Computed values

| compound | symmetry | system | method | remark | result | experiment |
|---|---|---|---|---|---|---|
| RbAgZrF6 | P312 | - | PBE0+SOC | - | theoretical band-gap energy 6.1 eV | - |
| Nb2N | P6_3/mmc | keeping the Mo2N lattice | DFT (r2SCAN) | - | theoretical band-gap energy 0.0 eV | unstrained Nb2N (phase not stated): band gap = 0 eV (a metal, no gap) |
| Sc2Ti4C3 | C2/m | - | DFT (r2SCAN) | - | E_f -0.7 eV/atom | - |
| In5P2As2Sb | Imm2 | - | DFT (PBEsol) | - | incompressibility 56 GPa | - |
| BaLiMg2 | P4/mmm | - | MS0 | - | theoretical band-gap energy 0.0 eV | - |
| SrPtAl2Si | I4mm | - | DFT (PBEsol) | without LO-TO splitting | ω_max(Γ) 348 cm^-1 | - |
| LiIn3Sb2Te2 | P-4m2 | - | DFT (PBEsol) | - | E_f -0.3 eV/atom | - |
| PdAu2In4 | R-3m | - | DFT (r2SCAN) | - | lowest optical phonon frequency at Γ (imaginary shown as negative) 50.16 cm^-1 | - |
| Zr2Pt2GeSi | R3m | - | DFT (PBEsol) | - | lowest optical phonon frequency at Γ (imaginary shown as negative) 82.50 cm^-1; ⟨ε_∞⟩ 16.69; n_∞ (orientational average) 4.086 | - |
| GeBi2Se4 | R-3m | - | r²SCAN+rVV10 | - | lowest optical phonon frequency at Γ (imaginary shown as negative) 10.33 cm^-1 | - |
| Zn2STe | R3m | - | DFT (r2SCAN) | without LO-TO splitting | ω_max(Γ) 326 cm^-1 | - |
| BeZn3S4 | R3m | uniaxial strain ε = +2.4% along [1-100] | DFT (PBEsol) | - | energy difference ΔE with respect to the unstrained lattice 3.221 meV/atom; applied uniaxial stress (σ > 0 for tension) 2.409 GPa | - |
| TiAuZn | P4mm | - | SOGGA | - | E_f -0.3 eV/atom | - |
| BAlNAs | R3m | - | BEEF-vdW | - | density of states N(E) averaged over approximately E_F ± 0.2 eV 0.167 states/eV per atom | - |
| In | I4/mmm | - | DFT-LDA | - | volume per atom 25 Å³/atom | volume = 26.14 Å³/atom (diffraction) |
| Ge3S5Se | Cm | - | DSH | - | theoretical E_g (direct) 1.305 eV | - |
| LiTaN2 | I-42d | - | PET-MAD-S 1.6+D3(BJ) (machine-learned potential) | - | E_f -1.2 eV/atom | - |
| BaCaGa | I4mm | - | DFT (r2SCAN) | - | resistivity ρ at 300 K 47 micro-ohm cm | - |
| CsRbH2Te2 | Pm | - | r²SCAN+SOC | - | theoretical E_g (direct) 2.683 eV | - |
| Mn3Mo | Immm | ε_biax = -2.4% in the (001) plane, all other strains zero | TM | - | theoretical band-gap energy 0.0 eV | - |
| Cu2TiS3 | C2/m | - | optB88-vdW | - | theoretical band-gap energy 0.3 eV | - |
| PbCaF4 | P4/mmm | - | DFT (PBEsol) | - | E_f -3.1 eV/atom | - |
| MgLu2SnO6 | R-3 | - | DFT (PBEsol) | - | E_f -2.8 eV/atom | - |
| K2CaCl4 | C2/m | biaxially strained by +2% in the (010) plane | DFT (r2SCAN) | - | theoretical E_g (direct) 5.792 eV | - |
| Cs2HgGeSe4 | I-4 | - | hybrid DFT (HSE06) | - | E_f -0.8 eV/atom | - |
| KAuF6 | R-3 | keeping the RbAuF6 lattice | RS-DDH | - | theoretical band-gap energy 6.8 eV | - |
| B31 NiSi | - | uniaxial strain ε = +2% along [100] | MS-PBEl | - | density of states N(E) averaged over approximately E_F ± 0.2 eV 0.235 states/eV per atom; energy difference ΔE with respect to the unstrained lattice 2.234 meV/atom; applied uniaxial stress (σ > 0 for tension) 3.191 GPa | - |
| MgCd2Ir2Ag | I4mm | - | hybrid DFT (HSE06) | - | E_f 0.0 eV/atom | - |
| Zr2NiSi | P2_1/m | - | hybrid DFT (HSE06) | - | theoretical band-gap energy 0.0 eV | - |
| CdHg6Se5Te2 | R3m | keeping the MgHg6Se5Te2 lattice | SevenNet-l3i5 (machine-learned potential) | without LO-TO splitting | ω_max(Γ) 178 cm^-1 | - |
| Hf3RuN4 | Cmmm | - | r²SCAN+rVV10 | - | E_f -1.5 eV/atom | - |
| NbMoS4 | Pm | - | rev-vdW-DF2 | - | density of states N(E) averaged over approximately E_F ± 0.4 eV 0.540 states/eV per atom | - |